| Formula | Space group | System | Method | Result | experiment |
|---|---|---|---|---|---|
| hcp Hf | P63/mmc | - | DFT-PBEsol | theoretical density 13.76 g/cc; mean nearest-neighbor separation 3.091 Å; cell parameter a 3.157 Å; c-axis length 4.991 Å; mean Hf-site bond distance (CN = 12) 3.124 Å | density = 13.3 g/cm³ (hcp, 298 K), a = 3.197, c = 5.057 Å (alpha, close-packed hexagonal) |
| Al2LaSb2 | P-3m1 | - | DFT-r2SCAN | theoretical density 5.329 g/cc; mean nearest-neighbor separation 2.852 Å; cell parameter a 4.854 Å; c-axis length 6.665 Å; mean Sb-site bond distance (CN = 4) 2.788 Å | - |
| Sn3Ag | P-3m1 | - | DFT-PBEsol | theoretical density 8.055 g/cc; mean nearest-neighbor separation 3.052 Å; cell parameter a 3.286 Å; c-axis length 10.23 Å; mean Sn-site bond distance (CN = 12) 3.273 Å | - |
| CoZrAs | F-43m | - | DFT-PBEsol | theoretical density 7.785 g/cc; mean nearest-neighbor separation 2.498 Å; cell parameter a 5.769 Å; mean As-site bond distance (CN = 4) 2.498 Å | - |
| zinc-blende AlAs | F-43m | +0.75% biaxial strain in the (110) plane | DFT-PBEsol | theoretical density 3.657 g/cc; mean nearest-neighbor separation 2.464 Å; minimum distance from As to its nearest neighbors 2.464 Å; largest As–ligand distance in the first coordination shell 2.472 Å; perpendicular strain ε⊥ along the (110) normal -0.460 % | unstrained AlAs (zincblende, F-43m): density = 3.76 g/cm³ |
| Mo2Ta | I4/mmm | - | DFT-PBEsol | theoretical density 12.88 g/cc; mean nearest-neighbor separation 2.730 Å; cell parameter a 3.170 Å; c-axis length 9.569 Å; mean Mo-site bond distance (CN = 8) 2.741 Å | - |
| LiLaGe | P63mc | - | DFT-PBEsol | theoretical density 5.331 g/cc; mean nearest-neighbor separation 2.801 Å; cell parameter a 4.528 Å; c-axis length 7.665 Å; mean Li-site bond distance (CN = 3) 2.635 Å | - |
| GaAg | P-6m2 | - | DFT-PBEsol | theoretical density 8.913 g/cc; mean nearest-neighbor separation 2.767 Å; cell parameter a 2.964 Å; c-axis length 4.350 Å; mean Ga-site bond distance (CN = 12) 2.865 Å | - |
| Ti3ZrN4 | Pm-3m | - | DFT-PBEsol | theoretical density 6.007 g/cc; mean nearest-neighbor separation 2.158 Å; cell parameter a 4.316 Å; average distance between Ti and its 6 nearest neighbours 2.158 Å; average distance between Zr and its 6 nearest neighbours 2.158 Å | - |
| Zn3CaO4 | P-43m | - | DFT-PBEsol | theoretical density 4.826 g/cc; mean nearest-neighbor separation 2.012 Å; cell parameter a 4.692 Å; mean Ca-site bond distance (CN = 4) 2.178 Å | - |
| BiCs | P4/mmm | - | DFT-PBEsol | theoretical density 7.467 g/cc; mean nearest-neighbor separation 3.528 Å; cell parameter a 3.528 Å; c-axis length 6.107 Å; mean Cs-site bond distance (CN = 12) 3.805 Å | - |
| VTaN2 | P-6m2 | - | DFT-PBEsol | theoretical density 11.41 g/cc; mean nearest-neighbor separation 2.101 Å; cell parameter a 2.864 Å; c-axis length 5.323 Å; mean Ta-site bond distance (CN = 6) 2.168 Å | - |
| NbTi2CN2 | I4mm | - | DFT-r2SCAN | theoretical density 6.230 g/cc; mean nearest-neighbor separation 2.111 Å; cell parameter a 3.055 Å; c-axis length 13.06 Å; mean Ti-site bond distance (CN = 6) 2.163 Å | - |
| Ge2STe | R-3m | - | DFT-PBEsol | theoretical density 5.699 g/cc; mean nearest-neighbor separation 2.764 Å; cell parameter a 3.987 Å; c-axis length 19.36 Å; mean Ge-site bond distance (CN = 6) 2.815 Å | - |
| half-Heusler BiPtY | - | - | DFT-PBEsol | theoretical density 11.14 g/cc; mean nearest-neighbor separation 2.879 Å; cell parameter a 6.649 Å; mean Pt-site bond distance (CN = 8) 2.879 Å | a = 6.65 Å (half-Heusler, powder X-ray diffraction) |
| Ag2ZnLa3 | P-3m1 | - | DFT-r2SCAN | theoretical density 7.045 g/cc; mean nearest-neighbor separation 3.245 Å; cell parameter a 5.371 Å; c-axis length 6.583 Å; average distance between Zn and its 8 nearest neighbours 3.289 Å; average distance between Ag and its 8 nearest neighbours 3.291 Å | - |